Within SCAN, Bi2O2Se [I4/mmm] (+3.6% shear strain between [100] and [001]) is found to have a theoretical smallest direct gap of 1.646 eV. Within HSE06, AgAlTe2 [I-42d] (+1.6% biaxial strain in the (110) plane) is found to have a theoretical smallest direct gap of 1.983 eV. In experiments on unstrained AgAlTe2 (I-42d), the band gap is 2.27 eV. Al2CO [P-4m2] was studied in MS2, where its theoretical smallest direct gap equals 1.600 eV. Within M06-SX, Ba<sub>3</sub>HfZrTiO<sub>9</sub> [P3m1] (under biaxial strain of +2% in the (0001) plane, other dimensions fixed) is found to have a theoretical smallest direct gap of 4.688 eV. Within OFR2, Ga<sub>5</sub>PAsSb<sub>3</sub> [Imm2] (at a pressure of 1 GPa) is found to have a theoretical smallest direct gap of 0.414 eV. ferroelectric LiTaO3 [R3c] (+4.5% biaxial strain in the (0001) plane, other dimensions held) was studied in PBEsol, where its theoretical smallest direct gap equals 3.473 eV. Experiment gives unstrained LiTaO3 (R3c) a smallest direct gap of 4.9 eV (298 K). Within HSE06, BaPdTe<sub>2</sub>O<sub>6</sub> [C2/c] is found to have a theoretical smallest direct gap of 3.509 eV. lithium thioantimonate [P-43m] (biaxial ε<sub>∥</sub> = -0.5%, (001) plane) was studied in HISS, where its theoretical smallest direct gap equals 2.954 eV. coesite (SiO2) [C2/c] (+2.4% biaxial strain in the (100) plane) was studied in LDA, where its theoretical smallest direct gap equals 5.471 eV. Experimentally, unstrained SiO2 (P42/mnm) has an optical gap of 8.75 eV (single crystal, 290 K, optical absorption threshold). Within HSE06, ScAl<sub>2</sub>CNO [R-3m] is found to have a theoretical smallest direct gap of 1.973 eV. Within HSE06, Al2NP [Pmn21] (at 6 GPa) is found to have a theoretical smallest direct gap of 1.189 eV. Within HSE06, PbHgS<sub>2</sub> [P3m1] is found to have a theoretical smallest direct gap of 1.352 eV. Within r2SCAN, Sn<sub>4</sub>S<sub>7</sub>O [P1] is found to have a theoretical smallest direct gap of 1.988 eV. InGaAlAs<sub>3</sub> [P3m1] (-1.5% axial strain in the [0001] direction) was studied in SCAN0, where its theoretical smallest direct gap equals 1.863 eV. Within HSE06, Pb<sub>2</sub>ZnO<sub>2</sub>I<sub>2</sub> [C2/m] is found to have a theoretical smallest direct gap of 3.233 eV. Within DD-r2SCANH, ordered Sc<sub>0.5</sub>Al<sub>0.5</sub>N [R-3m] (at a pressure of 16 GPa) is found to have a theoretical smallest direct gap of 3.901 eV.